Experiment gives Ni (Fm-3m) a work function of 5.04 eV. DFT-PBEsol gives the (10-10) facet of hcp Ni (6.4 Å thin film) an E<sub>vac</sub> − E<sub>F</sub> of 5.12 eV.

DFT (LDA) gives the (110) surface of VMn (space group Pm-3m) (8.0 Å film) (remark: doubtful) an E<sub>vac</sub> − E<sub>F</sub> of 5.04 eV.

DFT-PBE gives the (001) surface of WMo2Si6 (space group C222) (6.6 Å film) an E<sub>vac</sub> − E<sub>F</sub> of 4.23 eV.

DFT-r2SCAN predicts that the (010) facet of GeNiTi (space group #62) (5.6 Å thin film) has an E<sub>vac</sub> − E<sub>F</sub> of 4.62 eV.

r2SCAN+rVV10 predicts that the (001) facet of Bi<sub>4</sub>Ni<sub>3</sub> (space group #12) (10.9 Å thin film) has an E<sub>vac</sub> − E<sub>F</sub> of 4.20 eV.

LAK predicts that the (311) facet of antifluorite GeMg<sub>2</sub> (5.8 Å thin film) has an E<sub>vac</sub> − E<sub>F</sub> of 4.21 eV.

DFT-PBEsol gives the (100) facet of AgAuCu<sub>2</sub>Sn<sub>2</sub> (space group #107) (4.1 Å thin film) an E<sub>vac</sub> − E<sub>F</sub> of 4.32 eV.

DFT-PBEsol predicts that the (11-20) facet of BiPdPtSb (space group #156) (6.3 Å thin film) has an E<sub>vac</sub> − E<sub>F</sub> of 4.58 eV.

DFT-PBE predicts that the (100) surface of TaV (space group Cmmm) (9.7 Å film) has an E<sub>vac</sub> − E<sub>F</sub> of 3.73 eV.

rev-vdW-DF2 gives the (0001) surface of BaSr4 (space group R-3m) (17.2 Å film) an E<sub>vac</sub> − E<sub>F</sub> of 2.49 eV.

PBE+rVV10L predicts that a (001)-oriented slab of NiSi (approximately 14 Å thick) has an E<sub>vac</sub> − E<sub>F</sub> of 4.50 eV.

When Au (Fm-3m) is measured, the work function is 5.3 eV. DFT-PBEsol predicts that the (0001) facet of hcp Au (17.0 Å thin film) (remark: doubtful: the k-mesh, or the interpolation on it, may be too coarse) has an E<sub>vac</sub> − E<sub>F</sub> of 5.26 eV.

DFT-PBE predicts that the (010) facet of IrMoO<sub>5</sub> (space group #38) (5.9 Å thin film) has an E<sub>vac</sub> − E<sub>F</sub> of 5.50 eV.

DFT-PBE gives the (100) facet of Ag<sub>2</sub>Ni<sub>5</sub> (space group #12) (10.2 Å thin film) an E<sub>vac</sub> − E<sub>F</sub> of 4.70 eV.

DFT (LDA) predicts that a (100)-oriented slab of GeNi<sub>2</sub>Y<sub>2</sub> (≈8-Å-thick layer with the outermost Ni substituted by Cu, indices in the ordered crystal's lattice basis) has an E<sub>vac</sub> − E<sub>F</sub> of 3.94 eV.

DFT-r2SCAN predicts that a (100) film of Sr4As2O (about 7 Å thick (on the ordered crystal's own axes), with Pb for the outermost Sr) has an E<sub>vac</sub> − E<sub>F</sub> of 3.34 eV.

DFT-r2SCAN gives a phosphorus dopant on a tellurium site (P<sub>Te</sub>) (site 2 of 4) in a sheet of MoTe<sub>4</sub>W (12.5% P-doped) (remark: doubtful) an E<sub>vac</sub> − E<sub>F</sub> of 4.81 eV.

DFT-r2SCAN gives the (10-10) surface of nickeline (NiAs) (space group P63/mmc) (9.4 Å film) an E<sub>vac</sub> − E<sub>F</sub> of 5.01 eV.

DFT-PBE gives the (110) facet of AlFe (space group #221) (4.1 Å thin film) an E<sub>vac</sub> − E<sub>F</sub> of 4.38 eV.

optB88-vdW predicts that a (110) film of LaSe (about 8 Å thick, with Y for the outermost La) has an E<sub>vac</sub> − E<sub>F</sub> of 3.29 eV.

DFT-PBE predicts that the (010) facet of Sb<sub>2</sub>SeSn<sub>2</sub>Te<sub>4</sub> (space group #8) (9.1 Å thin film) has an E<sub>vac</sub> − E<sub>F</sub> of 4.54 eV.

DFT-PBE predicts that the (110) facet of MoTaW (space group #107) (9.0 Å thin film) has an E<sub>vac</sub> − E<sub>F</sub> of 4.21 eV.

PBEsol+D3(BJ) predicts that a sulfur dopant on a phosphorus site (S<sub>P</sub>) in a sheet of BP (1/16 substitution) has an E<sub>vac</sub> − E<sub>F</sub> of 4.10 eV.

As measured, the (111) surface of Pd (Fm-3m) has a work function of 5.44 eV ((111) face). DFT-PBEsol predicts that the (111) facet of fcc Pd (11.2 Å thin film) has an E<sub>vac</sub> − E<sub>F</sub> of 5.37 eV.

In the lab, Se2Ta (P63/mmc) shows a work function of 5.5 eV (film, 4 layers, in-situ ultraviolet photoemission). DFT-PBE gives an ultrathin sheet of Se<sub>2</sub>Ta (space group #194) (5L) an E<sub>vac</sub> − E<sub>F</sub> of 5.47 eV.

Experimentally, Co (fcc, Fm-3m) has a work function of 5 eV. RPBE predicts that the (001) facet of beta-Co (8.7 Å thin film) has an E<sub>vac</sub> − E<sub>F</sub> of 4.44 eV.

DFT-PBEsol predicts that the (010) facet of C<sub>2</sub>TiZr (space group #59) (9.0 Å thin film) has an E<sub>vac</sub> − E<sub>F</sub> of 4.19 eV.

DFT-PBE gives the (001) facet of AgLi<sub>2</sub>Sn<sub>2</sub> (space group #141) (9.9 Å thin film) an E<sub>vac</sub> − E<sub>F</sub> of 3.85 eV.

DFT-PBE gives the (100) surface of TiAl3-type Pd3In (space group I4/mmm) (8.2 Å film) an E<sub>vac</sub> − E<sub>F</sub> of 4.62 eV.

In experiments on O2V (P21/c), the work function is 4.81 eV. DFT-PBEsol gives the (100) facet of rutile O<sub>2</sub>V (6.8 Å thin film) an E<sub>vac</sub> − E<sub>F</sub> of 5.71 eV.

DFT-PBE predicts that the (010) facet of GeSiTi (space group #43) (4.3 Å thin film) has an E<sub>vac</sub> − E<sub>F</sub> of 3.89 eV.

optB88-vdW predicts that the (111) facet of gamma′-AlNi<sub>3</sub> (space group #221) (8.1 Å thin film) has an E<sub>vac</sub> − E<sub>F</sub> of 4.72 eV.